Task: estimate the TPSS result for the In<sub>2</sub>Te<sub>5</sub>(100) surface (I4/m, No. 87) (12.0 Å thin film) (remark: doubtful: it includes the strain energy of another functional's geometry).
Answer: surface formation energy 0.1 J/m²

Q: What does PBE+D3(BJ) give for a neutral W vacancy (site 1 of 3) in W3MoSe8 (Pmm2) (24-atom cell)?
A: The average outward displacement of the defect's nearest neighbors is -0.036 Å and the maximum change in position of a host atom is 0.054 Å.

Task: estimate the GLLB-SC result for a 2D slab of Hf<sub>2</sub>ZrSe<sub>6</sub> (C2/m, No. 12) (1L).
Answer: theoretical E<sub>g</sub> (direct) 1.298 eV

Q: What does PBEsol give for BaSi<sub>2</sub> (P6/mmm, No. 191)?
A: The V/N is 24 A^3/atom.
Measurements on it find a volume of 26.87 Å³/atom (diffraction).

Q: What does PBE+D3(BJ) give for the Na<sub>2</sub>CdSnS<sub>4</sub>(001) surface (I-42m, No. 121) (6.6 Å thin film)?
A: The CBM depth below vacuum is 5.8 eV.

Q: What does r2SCAN+D3(BJ) give for ordered Ba<sub>0.5</sub>Sr<sub>0.5</sub>ZnOS (Amm2, No. 38)?
A: The formation energy is -2.1 eV/atom.

Task: estimate the PBEsol result for CoAgAl<sub>2</sub> (P4/mmm, No. 123).
Answer: D(E) averaged from about 0.2 eV below to about 0.2 eV above E<sub>F</sub> 0.358 states/eV per atom, average electron speed at the Fermi level 5.987 10⁵ m/s, spin polarisation near the Fermi level 4.47 % and maximum spin magnetic moment on a single atom 0.534 Bohr magnetons

Task: estimate the PBE result for the TiNiSi<sub>4</sub>(11-20) surface (R-3m, No. 166) (5.5 Å thin film).
Answer: work function 4.6 eV

Q: What does revPBE give for a 2D slab of HfS<sub>2</sub>?
A: The ionisation energy is 6.3 eV.

Task: estimate the LDA result for the WC-type MoN(11-20) surface (P-6m2, No. 187) (8.6 Å thin film).
Answer: D(E) averaged from about 0.2 eV below to about 0.2 eV above E<sub>F</sub> 0.610 states/eV per atom

Q: What does PET-OMat-S (machine-learned potential) give for the (001) surface of GeSiO4 (P-421m) (5.6 Å film)?
A: The surface formation energy is 0.8 J/m².

Q: What does PBEsol give for LuVSe<sub>4</sub> (I4<sub>1</sub>/amd, No. 141) (remark: doubtful: the gap is so narrow that the bands may be inverted)?
A: The electron band mass is 0.43 m_0.

Task: estimate the PBEsol result for a neutral carbon-on-rhenium antisite (CRe) in Re<sub>2</sub>C (P6<sub>3</sub>/mmc, No. 194) (24-atom supercell).
Answer: average outward displacement of the defect's nearest neighbors -0.010 Å and maximum change in position of a host atom 0.085 Å

Q: What does HSE06+D3(BJ) give for the 9R-ZnS(11-20) surface (7.5 Å thin film)?
A: The ionisation energy is 6.8 eV.
In experiments on ZnS (phase not stated), the ionisation energy is 7.5 eV.

Task: estimate the LAK result for the rutile-type SiO<sub>2</sub>(100) surface (6.3 Å thin film).
Answer: theoretical E<sub>g</sub> (direct) 5.604 eV
As measured, bulk SiO2 (P42/mnm) has an optical gap of 8.75 eV (single crystal, 290 K, optical absorption threshold).

Q: What does PBEsol give for a 2D slab of ordered In<sub>0.5</sub>Ga<sub>0.5</sub>S (R3m, No. 160) (1L) (remark: doubtful)?
A: The CBM depth below vacuum is 4.3 eV.